Q: What does HSE06 give for AuIn2Ti [P4/mmm]?
A: The D(E) averaged from about 0.2 eV below to about 0.2 eV above E_F is 0.462 states/eV per atom, the mean Fermi speed is 5.269 10⁵ m/s, the isotropic shear modulus μ (Hill approximation) is 43.44 GPa, the E_VRH is 115.0 GPa, the second-order elastic constant C11 is 155.2 GPa and the second-order elastic constant C12 is 85.46 GPa.

Task: estimate the OFR2 result for C5Nb2TiW2 [P3m1].
Answer: D(E) averaged from about 0.2 eV below to about 0.2 eV above E_F 0.499 states/eV per atom

Task: estimate the PBEsol result for AuAg [R-3m].
Answer: D(E) averaged from about 0.2 eV below to about 0.2 eV above E_F 0.272 states/eV per atom, mean Fermi speed 13.44 10⁵ m/s, orientationally averaged unscreened plasma frequency 8.803 eV, unscreened plasma energy in the basal plane 8.982 eV, bare c-axis plasma frequency ω_p,c 8.433 eV and directionally averaged resistivity–mean free path product 8.600 10⁻¹⁶ Ω m²
Experiment gives Au0.5Ag0.5 (alloy, Fm-3m) a plasma energy of 9.02 eV (film, Drude term of a Drude plus two-critical-point model).

Task: estimate the WC result for NbSi2Ti2 [P4/mbm] (+3% uniaxial strain along [110]).
Answer: D(E) averaged from about 0.2 eV below to about 0.2 eV above E_F 0.474 states/eV per atom, strain-induced change in total energy 11.27 meV atom⁻¹ and uniaxial stress (tension positive) 7.688 GPa

Task: estimate the HSE06 result for Hf2Pd [I4/mcm].
Answer: D(E) averaged from about 0.2 eV below to about 0.2 eV above E_F 0.630 states/eV per atom

Q: What does r2SCAN give for AgBPd2 [R3m]?
A: The D(E) averaged from about 0.2 eV below to about 0.2 eV above E_F is 0.226 states/eV per atom, the mean Fermi speed is 8.037 10⁵ m/s, the orientationally averaged unscreened plasma frequency is 5.732 eV, the unscreened plasma energy in the basal plane is 5.184 eV, the bare c-axis plasma frequency ω_p,c is 6.697 eV and the directionally averaged resistivity–mean free path product is 13.91 10⁻¹⁶ Ω m².

Q: What does HSE12s give for CHfSiTi [Pmn21]?
A: The D(E) averaged from about 0.2 eV below to about 0.2 eV above E_F is 0.288 states/eV per atom.

Q: What does r2SCAN give for HfNbO4 [I-4m2] (at 12 GPa)?
A: The D(E) averaged from about 0.2 eV below to about 0.2 eV above E_F is 0.680 states/eV per atom, the orientationally averaged unscreened plasma frequency is 2.501 eV, the unscreened plasma energy in the basal plane is 2.921 eV, the bare c-axis plasma frequency ω_p,c is 1.301 eV, the directionally averaged resistivity–mean free path product is 16.66 10⁻¹⁶ Ω m² and the ρλ figure of merit for basal-plane transport is 12.73 10⁻¹⁶ Ω m².